Measurements on CsCl (Pm-3m) find a band gap of 8.3 eV.
Task: estimate the HSE06@PBE result for alpha-CsCl.
Answer: calculated direct band gap 6.643 eV

Q: What does DFT-PBE give for RuWO5 [I4mm, no. 107] (+1.5% shear deformation between [100] and [001])?
A: The total magnetic moment per atom is 0.00 μB/atom.

Q: What does DFT-PBE give for Ti2N2O [Cmc21]?
A: The volume is 16.7 Å^3/atom.

Q: What does DFT-PBEsol give for La2FeAlO6 [R-3, no. 148] ((0001) biaxial strain, ε = -0.8%)?
A: The lattice constant a is 5.320 Å, the c is 13.07 Å, the calculated density is 7.098 g/cc, the average nearest-neighbour interatomic distance is 2.000 Å, the minimum distance from Al to its nearest neighbors is 1.880 Å and the maximum distance from Al to its first-shell neighbors is 1.880 Å.

When Si0.5Ge0.5 (alloy, amorphous) is measured, the optical gap is 1.45 eV (film, hydrogenated a-Si,Ge:H, about 50 at.% Ge, glow discharge, Tauc plot).
Q: What does GW (G0W0@PBE) give for wurtzite Si0.5Ge0.5?
A: The calculated Eg is 0.91 eV.

Q: What does DFT-PBE give for Ga2AlP3 [P3m1]?
A: The volume is 20.9 Å^3/atom.

Task: estimate the PBE0@PBE result for In3P2As [P63mc, no. 186].
Answer: calculated Eg 1.77 eV

Q: What does DFT-r2SCAN give for HfVNb2N4 [P2/m] (remark: doubtful: it includes the strain energy of another functional's geometry)?
A: The formation energy from the elements is -1.35 eV atom⁻¹.